DFT results

Task: estimate the DFT-PBEsol result for CuIrBa2 in R3m (at 2 gigapascals).
Answer: D(E) averaged from about 0.2 eV below to about 0.2 eV above EF 0.396 states/eV per atom

Q: What does DFT-r2SCAN give for Ge2Si in Imma?
A: The unit cell dimension a is 3.951 Å, the lattice parameter b is 11.86 Å, the lattice parameter c is 5.591 Å, the crystal density is 4.396 g cm⁻³, the ⟨dNN⟩ is 2.395 Å and the Ge–neighbour distance averaged over the 4 closest atoms is 2.436 Å.

Q: What does DFT-PBEsol give for Zn2BiSbO6 in R-3?
A: The effective mass of electrons is 0.34 mₑ.

Q: What does DFT-r2SCAN give for HgGa2SeTe3 in P1 (remark: doubtful)?
A: The effective mass of electrons is 0.12 mₑ.

Task: estimate the DFT-r2SCAN result for InLiMg2S4 in I-42m.
Answer: volume per atom 22.8 Å^3/atom

Q: What does optB86b-vdW give for Ga2InZnSr in Imm2?
A: The D(E) averaged from about 0.2 eV below to about 0.2 eV above EF is 0.282 states/eV per atom.

Task: estimate the DFT-PBEsol result for In2BNAs2 in Cm.
Answer: bulk modulus B 89 GPa

Task: estimate the r2SCAN+SOC result for RhMgAgH6 in F-43m (lattice parameters set to NaMgRhH6 values).
Answer: calculated Eg (direct) 3.597 eV

Q: What does DFT-PBEsol give for Al2CuAg in Cm?
A: The electrical resistivity at 300 K is 7.7 uOhm cm.

Q: What does LDA+SOC give for rock salt zirconium carbide?
A: The D(E) averaged from about 0.2 eV below to about 0.2 eV above EF is 0.152 states/eV per atom and the average electron speed at the Fermi level is 5.358 10⁵ m/s.

Task: estimate the DFT-PBEsol result for GaZr6Si in P-6m2 (remark: without LO-TO splitting).
Answer: highest-frequency Γ mode without LO–TO splitting 241 cm^-1

Task: estimate the DFT-r2SCAN result for CoNiCuAl2 in P3m1 (+4.5% shear strain between [0001] and [1-100]).
Answer: lowest zone-center optical phonon frequency (negative if imaginary) 138.7 cm^-1

Task: estimate the DFT-HSE06 result for Zn3Ag2Mg in P6/mmm.
Answer: formation energy from the elements -0.08 eV/atom

Q: What does r2SCAN+rVV10 give for Tl3Ca3Se2SCl3 in Cm?
A: The hole effective mass mh* harmonically averaged over directions is 0.733 mₑ, the highest Γ-point phonon frequency of the simulation cell is 245.0 cm^-1 and the E_mix (ref. CaTlSeCl and CaTlSCl, both R3m) is -0.271 meV per atom.

Q: What does DFT-PBEsol give for ScLu3S3O4 in Amm2?
A: The lowest zone-center optical phonon frequency (negative if imaginary) is 88.47 cm^-1, the average electronic part of the relative permittivity is 7.060 and the orientationally averaged refractive index in the long-wavelength limit is 2.657.

Q: What does DFT-r2SCAN give for AlBN2 in P-4m2?
A: The unit cell dimension a is 2.797 Å, the lattice parameter c is 8.200 Å, the crystal density is 3.406 g cm⁻³, the ⟨dNN⟩ is 1.713 Å, the smallest first-neighbour distance of nitrogen is 1.643 Å and the longest N–neighbour distance in the first coordination sphere is 1.836 Å.

Q: What does MACE-MPA-0 (machine-learned potential) give for Sn2Cu2LaBa in P-3m1?
A: The G_VRH is 25.45 GPa, the VRH-averaged elastic modulus E is 64.10 GPa, the elastic constant C11 is 101.6 GPa, the elastic constant C12 is 24.00 GPa, the elastic constant C13 is 33.08 GPa and the elastic constant C33 is 44.17 GPa.

Task: estimate the MACE-MPA-0 (machine-learned potential) result for GeSi2 in P-3m1 (-0.5% biaxial strain in the (0001) plane).
Answer: volume per atom 21.1 Å^3/atom

Q: What does DFT-r2SCAN give for AlYPAs in P3m1?
A: The average electronic part of the relative permittivity is 8.030 and the orientationally averaged refractive index in the long-wavelength limit is 2.834.

Task: estimate the HLE17 result for GaAl6N3P4 in R3m.
Answer: calculated bandgap 0.00 eV

Task: estimate the DFT-PBEsol result for Cs2KP in Fm-3m.
Answer: lowest zone-center optical phonon frequency (negative if imaginary) 57.11 cm^-1 and extraordinary minus ordinary refractive index 0.000

Q: What does DFT-r2SCAN give for ScAlN2 in R3m (+3% biaxial strain in the (0001) plane)?
A: The calculated bandgap is 3.30 eV.

Task: estimate the DFT-r2SCAN result for K2HfRuO6 in Fm-3m (on the lattice of K2NbRuO6) (remark: doubtful: a missing or small moment may come from starting with too little spin, or none).
Answer: D(E) averaged from about 0.2 eV below to about 0.2 eV above EF 0.488 states/eV per atom

Task: estimate the PBE0-1/3 result for Sn3Si2Ge in Imm2 (-1% biaxial strain in the (001) plane).
Answer: volume per atom 26.8 Å^3/atom

Q: What does DFT (LDA) give for Ru7Co in Fm-3m?
A: The calculated bandgap is 0.00 eV.

Task: estimate the DFT-PBEsol result for Al3GaBP5 in R3m (+1% (0001) biaxial strain).
Answer: energy difference ΔE with respect to the unstrained lattice 2.195 meV per atom and average in-plane normal stress (+ tensile, − compressive) 1.865 GPa

Measurements on MgAu (Pm-3m) find a volume of 17.31 Å³/atom (diffraction).
Q: What does r2SCAN+SOC give for B2 MgAu?
A: The volume per atom is 17.3 Å^3/atom.

Task: estimate the DFT-r2SCAN result for Hf2NiSi2 in Immm.
Answer: crystal density 10.17 g cm⁻³, ⟨dNN⟩ 2.476 Å, unit cell dimension a 3.651 Å, lattice parameter b 5.187 Å, lattice parameter c 8.139 Å and Ni-site bond length averaged over the 4 nearest neighbours 2.290 Å

Q: What does r2SCAN+rVV10 give for Sc4As3S in Cmmm (remark: doubtful: it includes the strain energy of another functional's geometry)?
A: The formation energy from the elements is -1.79 eV/atom.

Q: What does r2SCAN+SOC give for SnMg3S4 in P4/mmm (applied [100]–[001] shear of +1.8%)?
A: The calculated bandgap is 0.00 eV.

Q: What does PBEsol+SOC give for Ag5Ti3 in Amm2?
A: The D(E) averaged from about 0.4 eV below to about 0.4 eV above EF is 0.978 states/eV per atom, the maximum local spin moment is 0.982 μB and the maximum absolute m_orb over all atomic sites is 0.005 μB.

Task: estimate the DFT-PBEsol result for TiP4 in C2/m (lattice parameters set to VP4 values).
Answer: total EPC strength λ 0.319 and electron mean free path λ (300 K) 10.14 nm